Computed values

Calculations on ordered Ga$_{1.5}$Al$_{4.5}$O$_8$N (P1) (close pair) with r2SCAN+D3(BJ) yield a net spin moment of the cell of 2 μB and a largest spin moment on one atom of 0.672 μB.
With r2SCAN, we obtain for substitutional Cl on the C site in TiNbCN (R3m) (25% Cl) a density of states within about 0.4 eV of the Fermi level of 0.409 states/eV per atom.
Calculations on a neutral Si vacancy (site 4 of 5) in GeSi5C5Sn (P3m1) (36-atom cell, from the pure elements) with r2SCAN (remark: doubtful: it includes the strain energy of another functional's geometry) yield a formation energy of 6.53 eV.
Calculations on the FeNiB$_2$ (010) surface (Amm2) (8.6 Å film) with PBEsol yield a mean distance to the nearest neighbour of 1.926 Å, a distance between the film's outermost nuclei of 7.083 Å and a shortest distance between two atoms of 1.748 Å.
Calculations on MoPt2Si3 (Pmc21) with PBEsol yield a density of states within about 0.4 eV of the Fermi level of 0.215 states/eV per atom.
With LDA, we obtain for Au substituting for Cu in CuOsO3 (R-3c) (1 in 8) a density of states within about 0.4 eV of the Fermi level of 0.697 states/eV per atom.
Calculations on a neutral Ga monovacancy in GaAl$_2$As$_3$ (P3m1) (under +1% of biaxial strain in the (0001) plane ({111} on the underlying cubic axes), 54-atom cell) with HSE06 (remark: doubtful) yield a theoretical widest gap near the Fermi level of 1.038 eV and a net spin moment of the cell of 3 μB.
With PBE+D3(BJ), we obtain for Cl substituting for Se (site 4 of 4) in HfZrSe4 (P-3m1) (1 in 24) a theoretical gap between filled and empty levels of 0.000 eV.
Calculations on NbWMo2S8 (Pmm2) with rev-vdW-DF2 (remark: doubtful) yield a density of states within about 0.4 eV of the Fermi level of 0.244 states/eV per atom.
With PBEsol, we obtain for ordered BaTe$_{0.25}$Se$_{0.75}$ (Pm$\bar{3}$m) a mean electronic relative permittivity of 5.718, a long-wavelength refractive index (mean over directions) of 2.391 and a birefringence (extraordinary less ordinary index) of 0.000.
As measured, LaAlO3 (Pm-3m) has a volume of 11.11 Å³/atom (diffraction). With SevenNet-0 (machine-learned potential), we obtain for cubic perovskite lanthanum aluminum oxide a volume of 11.1 Å³ per atom.
Calculations on lithium phosphide (P6/mmm) with LDA yield a theoretical band gap of 0.86 eV.
Calculations on substitutional Au on the Co site (next to 2 Co, 4 Fe and 6 Ni) in Fe$_2$Co$_3$Ni$_3$ (P$\bar{4}$m2) (1 in 12) with PBEsol yield a lattice constant a of 3.523 Å, a lattice constant c of 6.966 Å, a mean distance from the doped site to its 12 nearest neighbours of 2.552 Å and a change in volume per atom of 2.153 %.
Calculations on ordered W$_{0.25}$Mo$_{0.75}$Te$_{1.25}$Se$_{0.75}$ (Pm) with LDA (remark: doubtful: it includes the strain energy of another functional's geometry) yield a formation energy of -0.40 eV per atom.
With PBEsol, we obtain for the Cd$_2$MgS$_3$ (11$\bar{2}$0) surface (P3m1) (6.1 Å film) an ionization energy of 6.00 eV.
Calculations on a neutral Fe monovacancy in B2 CoFe (32-atom cell) with PBEsol yield a mean outward shift of the defect site's first shell of neighbours of -0.021 Å and a largest shift of a host atom of 0.023 Å.